Y2LiSn in P4/mmm by r2SCAN (remark: without LO-TO splitting) → highest zone-center phonon 342 cm-1
hexagonal-diamond Ge in P63/mmc, +1.2% biaxial strain parallel to (11-20) by Tersoff (force field) (remark: without LO-TO splitting) → highest zone-center phonon 327 cm-1 [experimental value: unstrained Ge (4-layer polytype, P63/mmc): highest zone-centre phonon = 299 cm⁻¹ (powder, Raman)]
IrPtGeSi in Pmc21 by MACE-MPA-0 (machine-learned potential) (remark: without LO-TO splitting) → highest zone-center phonon 383 cm-1
Cu3N in P6322, in the Ni3N lattice by PBEsol (remark: without LO-TO splitting) → highest zone-center phonon 633 cm-1 [experimental value: Cu3N (cubic anti-ReO3, Pm-3m): highest zone-centre phonon = 629.1 cm⁻¹ (film, FTIR reflectivity and transmissivity)]
LaAuCo2 in R3m by PBEsol (remark: without LO-TO splitting) → highest zone-center phonon 247 cm-1
Sr2CaNi3Si6 in C2/m by SevenNet-0 (machine-learned potential) (remark: without LO-TO splitting) → highest zone-center phonon 311 cm-1
ScNb2Mn3 in P4/mmm, under 8 GPa pressure by MACE-MPA-0 (machine-learned potential) (remark: without LO-TO splitting) → highest zone-center phonon 259 cm-1
Mg2CdO3 in P-3m1, under 2 GPa pressure by r2SCAN (remark: without LO-TO splitting) → highest zone-center phonon 611 cm-1